MACE-MPA-0 (machine-learned potential) run on La6N4SeS (C2/m) finished: cell volume per atom = 21.2 Å3/atom
PET-OMAD-S (machine-learned potential) run on TaZrC2 (Pmmn) finished: cell volume per atom = 11.7 Å3/atom
SG4 run on YMoC2 (P63/mmc) finished: cell volume per atom = 12.2 Å3/atom
GGA-PBEsol run on K3NbO4 (I4/mmm) finished: cell volume per atom = 15.8 Å3/atom
MACE-MPA-0 (machine-learned potential) run on NbVMoO8 (Cm) finished: cell volume per atom = 14.3 Å3/atom
GGA-PBEsol run on CsRb3Te2 (P-4m2) finished: cell volume per atom = 51.9 Å3/atom
GGA-PBEsol run on Ga8Sb7P (F-43m) finished: cell volume per atom = 27.4 Å3/atom
HSE06 hybrid DFT run on Cd5ZnS4Se2 (Cm) finished: cell volume per atom = 25.6 Å3/atom
HSE12+SOC run on NbTiN (P4/nmm) finished: cell volume per atom = 12.8 Å3/atom
GGA-PBEsol run on Ga4Al3N5As2 (Cm) finished: cell volume per atom = 13.4 Å3/atom
r2SCANh run on Si (Ia-3), +1.5% uniaxial strain along [001] finished: cell volume per atom = 18.4 Å3/atom; vs experiment: unstrained Si (Ia-3): volume = 18.26 Å³/atom (diffraction)
HSE06 hybrid DFT run on Cr2IrRh (P4/mmm) finished: cell volume per atom = 12.5 Å3/atom
r2SCAN meta-GGA run on Pb3CdTe4 (Pmmm), biaxially strained by -2% in the (001) plane finished: cell volume per atom = 32.3 Å3/atom
GGA-PBEsol run on BeZn2Se3 (Imm2) finished: cell volume per atom = 20.4 Å3/atom
GGA-PBEsol run on WRuNi2 (I4/mmm) finished: cell volume per atom = 12.4 Å3/atom
HSE06 hybrid DFT run on Ca2AuCu (P4/mmm) finished: cell volume per atom = 24.0 Å3/atom
GGA-PBEsol run on Cu2Au2Ag (C2/c) finished: cell volume per atom = 14.8 Å3/atom
r2SCAN meta-GGA run on ZrNi5 (Cmmm) finished: cell volume per atom = 12.0 Å3/atom
PET-OMAD-S+D3(BJ) (machine-learned potential) run on ScAl5N6 (P31m) finished: cell volume per atom = 10.8 Å3/atom
r2SCAN meta-GGA run on Cd2Sn2P3Sb (C2) finished: cell volume per atom = 27.6 Å3/atom
GGA-PBEsol run on Hg4Bi7Sb (P3m1) finished: cell volume per atom = 30.2 Å3/atom
GGA-PBEsol run on MgTlBiCl6 (P312) finished: cell volume per atom = 30.2 Å3/atom
HSE06 hybrid DFT run on Pb3S2Se (C2/c), biaxially strained by -0.8% in the (001) plane finished: cell volume per atom = 27.3 Å3/atom
r2SCAN+D3(BJ) run on delta-GaSe (P63mc), -1% uniaxial strain along [11-20] finished: cell volume per atom = 24.4 Å3/atom; vs experiment: unstrained GaSe (P63mc): volume = 24.41 Å³/atom (diffraction)